DFT results

Within PET-MAD-S 1.6 (machine-learned potential), Sr4RhAg3 in #166 (in the Ca4RhAg3 lattice) is found to have a shear modulus (Hill average) of 23.56 GPa, a Young's modulus (Hill average) of 63.55 GPa, an elastic constant C11 of 104.5 GPa, an elastic constant C12 of 55.74 GPa, an elastic constant C13 of 49.55 GPa and an elastic constant C33 of 111.5 GPa. Within SOGGA, RhNi3Cu3Al in #160 is found to have a density of states within about 0.2 eV of the Fermi level of 0.829 states/eV per atom. cadmium metasilicate (CdSiO3) in #62 was studied in MACE-MPA-0 (machine-learned potential), where its volume equals 10 Å³/atom. Experimentally, CdSiO3 (P21/c) has a volume of 12.62 Å³/atom (293 K, diffraction). Hf8Ni4As3P in #8 (biaxially strained by -0.75% in the (001) plane) was studied in SevenNet-l3i5 (machine-learned potential), where its volume equals 17 Å³/atom. A freestanding sheet of chromium diselenide (CrSe2) was studied in HSE06 (remark: not the ground state), where its largest spin moment on one atom equals 2.947 μB. Within PBEsol+DMFT, PdCo2Pt5Ni2 in #10 (-2% [100] uniaxial strain) is found to have a largest lasting moment of a d shell in the paramagnet of 1.397 μB, a largest instantaneous moment of a d shell of 1.842 μB and a mass enhancement of the quasiparticles of 2.407. Within LDA (VWN), silicon diselenide (SiSe2) in #164 (biaxially strained by +1.5% in the (0001) plane) is found to have a calculated band gap of 0.4 eV. In experiments on unstrained SiSe2 (phase not stated), the band gap is 2.4 eV. K2Zr2O5 in #12 was studied in PBEsol, where its formation energy equals -2.8 eV/atom. vanadium digermanide (VGe2) in #180 was studied in MACE-MPA-0 (machine-learned potential), where its formation energy equals -0.2 eV/atom. In3AsS3 in #8 (biaxially strained by -0.75% in the (010) plane) was studied in vdW-DF-cx, where its calculated band gap equals 0.3 eV. MgHfPtZn in #129 was studied in TM (remark: doubtful: it includes the strain energy of another functional's geometry), where its energy relative to the F-43m order equals 33.85 meV/atom. BiSF in #129 was studied in HSE06, where its calculated smallest direct gap equals 2.407 eV. Within PBEsol, ZrIrCo4 in F-43m (+1.5% uniaxial strain along [001]) is found to have a density of 11.48 g/cm³, a mean distance to the nearest neighbour of 2.476 Å, a shortest distance from Ir to its first shell of neighbours of 2.760 Å, a longest distance from Ir to its first shell of neighbours of 2.901 Å and a mean transverse strain of -0.492 %. ZrCrSb in Pnma was studied in HSE06, where its magnetic moment equals 0.0 μB/atom. Within BLYP, Ti3WRu3Co in #99 is found to have a density of states within about 0.2 eV of the Fermi level of 0.955 states/eV per atom. Within PBEsol, Mo3Al4 in #139 is found to have a bulk modulus of 162 GPa. Within LDA, C8H6N2O2Se4 in #2 (remark: doubtful) is found to have an electron effective mass of 0.60 m_e. Within LDA, CaLaMn4As4 in #123 is found to have a magnetic moment of 1.0 μB/atom. Ba2Au3Sn4As in #115 was studied in HISS, where its calculated band gap equals 0.0 eV. HfFe4Pt in #216 (tetrahedral spin order) was studied in WC, where its density of states within about 0.2 eV of the Fermi level equals 1.531 states/eV per atom, its largest spin moment on one atom equals 1.694 μB and its energy relative to the parallel start equals 204.8 meV per Fe atom. Within v2-sregTM, C3H12AlN in #160 (biaxially strained by +3.6% in the (11-20) plane) (remark: doubtful) is found to have a hole mass (harmonic mean over directions) of 3.399 m_e. Au4Cu3 in #71 was studied in PBEsol, where its lowest optical phonon at the zone centre (negative if imaginary) equals 48.58 cm⁻¹. Sc4GaN5 in #119 was studied in r2SCAN, where its elastic constant C13 equals 133.4 GPa, its elastic constant C33 equals 197.9 GPa, its elastic constant C44 equals 71.14 GPa, its Poisson's ratio (Hill average) equals 0.351, its longitudinal speed of sound in a polycrystal equals 7.633 km/s and its transverse speed of sound in a polycrystal equals 3.658 km/s. AgPS2 in #99 was studied in PBEsol, where its volume equals 18 Å³/atom.